Calculated properties

Within TASK, Lu2MgSiO6 (R-3) (remark: doubtful) is found to have a hole mass (harmonic mean over directions) of 0.904 m_e.

B2Al3N4P (I-4m2) was studied in PET-OMAD-S (machine-learned potential), where its volume equals 9.8 Å³ per atom.

Within r²SCAN, Mg2HfZrN4 (P2/m) is found to have an energy of formation of -1.63 eV per atom.

Within r²SCAN, Zn3HgSTe3 (R3m) (+0.75% isotropic strain within the (0001) plane) is found to have a strain normal to the (0001) plane of -0.462 %.

Ga4AlNAs4 (R3m) was studied in PET-MAD-S 1.6 (machine-learned potential) (remark: without LO-TO splitting), where its top optical phonon equals 594 cm⁻¹.

Co3Ru7Mo2 (Pm) (+2.25% shear deformation between [100] and [010]) was studied in r²SCAN, where its mean distance to the nearest neighbour equals 2.583 Å, its shortest distance from Mo to its first shell of neighbours equals 2.584 Å and its longest distance from Mo to its first shell of neighbours equals 2.711 Å.

Within HSE06, CaCuAs (P63/mmc) (remark: doubtful) is found to have a calculated band gap of 0.55 eV.

Mn4Pt2CuAg (C222) (+3% biaxial strain in the (001) plane, other dimensions held) was studied in HISS, where its density of states within about 0.2 eV of the Fermi level equals 0.287 states/eV per atom, its spin polarisation near the Fermi level equals -1.56 % and its largest spin moment on one atom equals 4.490 μB.

Within SevenNet-0 (machine-learned potential), PtMn7 (P-6m2) is found to have a lowest optical phonon at the zone centre (negative if imaginary) of 72.84 cm⁻¹.

AuNb (P4/mmm) was studied in optB88-vdW, where its density of states within about 0.2 eV of the Fermi level equals 0.890 states/eV per atom and its mean Fermi velocity equals 5.204 10⁵ m/s.

Within PBEsol, Ga4CoPtSc2 (Amm2) is found to have a volume of 16.0 Å³ per atom.

Co3CrS4 (P-43m) was studied in BLYP (remark: doubtful: the average over energy may be far from the value at the Fermi level itself, and can even change the other way), where its density of states within about 0.2 eV of the Fermi level equals 0.866 states/eV per atom.

PtLa2P2 (P6_3/mmc) was studied in MS0, where its calculated band gap equals 0.00 eV.

Within HSE06, Na2RbCsSeS (Amm2) is found to have an energy of formation of -1.17 eV per atom.

Sn2Hg2STe3 (Pmmm) was studied in PBEsol, where its calculated band gap equals 0.00 eV.

Within PET-OMat-S (machine-learned potential), CoSrF4 (Cmcm) is found to have a lowest optical phonon at the zone centre (negative if imaginary) of -125.2 cm⁻¹.

Tl3AgAu2Ca3 (P-62m) (+1.5% isotropic strain within the (0001) plane) was studied in MACE-MPA-0 (machine-learned potential), where its volume equals 25.7 Å³ per atom.

Mn16SiGe (C2/m) was studied in HSEsol, where its calculated band gap equals 0.00 eV.

magnesium boron nitride (P4/mmm) (-1% isotropic strain within the (001) plane) was studied in PBEsol, where its median energy of the optical transitions equals 6.484 eV, its energy relative to the unstrained cell equals 2.065 meV/atom and its mean in-plane stress, positive in tension equals -3.012 GPa.

Within PBEsol, L12 Pt3Ti (+1% axial strain in the [001] direction) is found to have a volume of 14.9 Å³ per atom. Experimentally, unstrained Pt3Ti (Pm-3m) has a volume of 14.80 Å³/atom (diffraction).

Within SevenNet-l3i5 (machine-learned potential), B1 indium nitride (-2.4% isotropic strain within the (001) plane) is found to have an energy relative to the unstrained cell of 14.08 meV/atom and a mean in-plane stress, positive in tension of -7.621 GPa.

Ag14RhCo (Cmmm) was studied in PET-OMat-S (machine-learned potential), where its energy of formation equals 0.12 eV per atom.

zinc metasilicate (R32) was studied in rigid-ion Morse (force field), where its bulk modulus equals 220 GPa. As measured, ZnSiO3 (ilmenite) has a bulk modulus of 216 GPa (K' assumed 4, static compression XRD).

LaZrAgN (Cmcm) (-2% biaxial strain in the (100) plane) was studied in vdW-DF-C09, where its calculated band gap equals 0.00 eV.

Within DD-RSH-CAM, ScNa3Cl6 (R-3) (in the Na3LuCl6 lattice) is found to have a calculated smallest direct gap of 8.386 eV.

Within MACE-MPA-0+D3(BJ) (machine-learned potential), antimony telluride (P2_1/m) (remark: doubtful: it relaxed to a cell whose proportions differ from the given one's by over 8%) is found to have a shear modulus (Hill average) of 10.99 GPa, a Young's modulus (Hill average) of 28.46 GPa, a highest zone-centre vibration of the computed cell of 151.5 cm⁻¹ and a Poisson's ratio (Hill average) of 0.294. Measurements on Sb2Te3 (R-3m) find a shear modulus of 18 GPa (polycrystal, 300 K, resonant ultrasound) and a Young's modulus of 45 GPa (polycrystal, 300 K, resonant ultrasound).

Within rev-vdW-DF2, Sn3Si5C8 (P3m1) (in the Ge3Si5C8 lattice) is found to have a calculated band gap of 0.00 eV.

Ti3TaMn4 (C2/m) was studied in r²SCAN, where its energy of formation equals -0.09 eV per atom.

BaNa2HfSe4 (I-42m) was studied in LDA (remark: doubtful: it includes the strain energy of another functional's geometry), where its energy of formation equals -1.48 eV per atom.

Within PBEsol, rhodochrosite (MnCO3) (R-3c) (-2% uniaxial strain along [0001]) is found to have a calculated smallest direct gap of 2.034 eV.

SnGa2Pd3Sr3 (Cm) was studied in optB88-vdW (remark: doubtful: it includes the strain energy of another functional's geometry), where its energy of formation equals -0.63 eV per atom.

Within HISS, Co3Fe2Pt (P3m1) is found to have a calculated band gap of 0.00 eV.